Simulation summary

Q: What does PBE give for Ru4Ge3C (space group R3) (+1% uniaxial strain along [0001])?
A: The atomic volume is 14 Å³ per atom.

Q: What does PBEsol give for pyrite IrO2?
A: The atomic volume is 10 Å³ per atom.
Experiment gives IrO2 (P42/mnm) a volume of 10.68 Å³/atom (diffraction).

Q: What does PET-OMat-S (machine-learned potential) give for trigonal Cu3Se2Te (space group #156) (+1% (0001) biaxial strain)?
A: The atomic volume is 22 Å³ per atom.

Q: What does PBE give for orthorhombic C3Ta2Ti (space group #71) (-1.5% (010) biaxial strain)?
A: The atomic volume is 11 Å³ per atom.

Q: What does revPBE give for orthorhombic O8Ru3W (space group #65)?
A: The atomic volume is 11 Å³ per atom.

Q: What does PBE+U give for Li2Ba3V4O13 (space group I4/mmm)?
A: The atomic volume is 12 Å³ per atom.

Q: What does r²SCAN give for body-centered cubic Ta?
A: The atomic volume is 18 Å³ per atom.
Measurements on it find a volume of 18.06 Å³/atom (diffraction).

Task: estimate the PET-MAD-S 1.6 (machine-learned potential) result for rhombohedral ordered Na0.5Li0.5NbO3 (space group #146) (at 2 GPa).
Answer: atomic volume 11 Å³ per atom

Task: estimate the PBEsol result for cubic ordered Cs0.75Rb0.25 (space group #225) (-1% (111) biaxial strain).
Answer: atomic volume 100 Å³ per atom

Q: What does PBE+U give for GaVO4 (space group P3121)?
A: The atomic volume is 17 Å³ per atom.

Task: estimate the MACE-MPA-0 (machine-learned potential) result for tetragonal MoO5W (space group #107).
Answer: atomic volume 19 Å³ per atom

Q: What does PET-OMat-S (machine-learned potential) give for rhombohedral CoRu (space group #166) (remark: not the ground state)?
A: The atomic volume is 12 Å³ per atom.

Task: estimate the PBEsol result for rock salt GeSe (at 1 GPa).
Answer: atomic volume 21 Å³ per atom
Experimentally, GeSe (Pnma) at ambient pressure has a volume of 22.57 Å³/atom (diffraction).

Q: What does PBEsol give for trigonal HfN3NbTi (space group #164) (under uniaxial strain of +3% in the [0001] direction)?
A: The atomic volume is 10 Å³ per atom.

Q: What does MACE-MPA-0 (machine-learned potential) give for cubic Ca2CoS6W (space group #225) (at 8 GPa)?
A: The atomic volume is 19 Å³ per atom.

Task: estimate the PBE result for Mg2ZrTiO6 (space group P4/mmm) (at 5 GPa).
Answer: atomic volume 12 Å³ per atom